DFT results

We ran r2SCAN+D3 on defect chalcopyrite Ga₂ZnSe₄ and found that its formation energy is -0.77 eV atom⁻¹.

We ran PBE on MoAs₂ (space group C2/m) and found that its computed VBM–CBM gap is 0.00 eV. Experiment gives it a band gap of 0 eV (a metal, no gap).

When NaMnAs (space group Pnma) is calculated with r2SCAN+rVV10, the total magnetic moment per atom is 0.00 Bohr magnetons per atom.

When dolomite-type BaTiB₂O₆ (space group R3̄) is calculated with HSE06, the computed VBM–CBM gap is 4.23 eV.

When KHSeO4 (space group P21/c) is calculated with r2SCAN+rVV10, the mean atomic volume is 14.3 Å³/atom.

When CoF3 (space group C2/c) is calculated with r2SCAN, the highest magnetic moment on any atom is 3.01 μ_B, the volume magnetization μ0M is 0.00 T and the FM stabilisation energy against the most favourable competing order is -156 meV per magnetic atom. Measurements on CoF3 (R-3c) find an ordered moment of 4.4 μB (for Co, 4.2 K).

When Mn2NF (space group I-42d) is calculated with r2SCAN+U, the highest magnetic moment on any atom is 3.82 μ_B, the volume magnetization μ0M is 0.00 T and the FM stabilisation energy against the most favourable competing order is -236.3 meV per magnetic atom.

We ran r2SCAN on Co₂CaN₂ (space group Immm) and found that its formation energy is -0.22 eV atom⁻¹.

When IrMnMgO₆ (space group P312) is calculated with r2SCAN, the highest magnetic moment on any atom is 2.44 μ_B and the volume magnetization μ0M is 0.00 T.

When AlRh₂Mn₂ (space group I4/mmm) is calculated with r2SCAN, the formation energy is -0.69 eV atom⁻¹.

When NaLiEu2As2 (space group Ibam) is calculated with r2SCAN, the total magnetic moment per atom is 2.33 Bohr magnetons per atom.

We ran HSE06 on TiCu₂Rb₂S₄ (space group P4₂/mcm) and found that its computed VBM–CBM gap is 2.61 eV. As measured, TiCu2Rb2S4 (P42/mcm) has an optical gap of 2.19 eV (at an unstated temperature, from optical measurements).

When tetragonal YOCl is calculated with rev-vdW-DF2, the total magnetic moment per atom is 0.00 Bohr magnetons per atom.

When ZnHgBa₄P₄ (space group Cm) is calculated with r2SCAN+rVV10, the mean atomic volume is 30.1 Å³/atom.

When KLiCd3S4 (space group R3m) is calculated with HSEsol, the computed VBM–CBM gap is 2.36 eV.

When Ge2As (space group R-3m) is calculated with HSE06, the computed VBM–CBM gap is 0.00 eV.

We ran r2SCAN on HfZr3CN3 (space group Pm-3m) and found that its volumetric mass density is 8.62 g/cm^3, its cohesive energy of the solid is 7.40 eV atom⁻¹ and its Fermi-level density of states is 0.29 per eV per atom.

When ArThSn₂O₄ (space group P4/mmm) is calculated with r2SCAN+rVV10, the formation energy is -2.23 eV atom⁻¹.

We ran PBE on PtNiFe₂ (space group P4/mmm) and found that its formation energy is -0.17 eV atom⁻¹.

When AuBa₂Cl₂F₃ (space group Cmme) is calculated with r2SCAN, the total magnetic moment per atom is 0.00 Bohr magnetons per atom.

We ran r2SCAN on UO2(O2)·4H2O (space group C2/c) and found that its formation energy is -1.48 eV atom⁻¹. Experimentally, UO2(O2)·4H2O (C2/c) has a formation enthalpy of -2344 kJ/mol for UH8O8 (at 25 °C, by oxide melt solution calorimetry).

We ran r2SCAN on Pt₂MnZnO₆ (space group Cmmm) (remark: the magnetic order is undecided) and found that its total magnetic moment per atom is 0.30 Bohr magnetons per atom.

When Na₃GeO₃ (space group R3̄) is calculated with HSE06, the computed VBM–CBM gap is 3.88 eV.

When MoTeS (space group Pnma) is calculated with r2SCAN+D4, the formation energy is -0.52 eV atom⁻¹.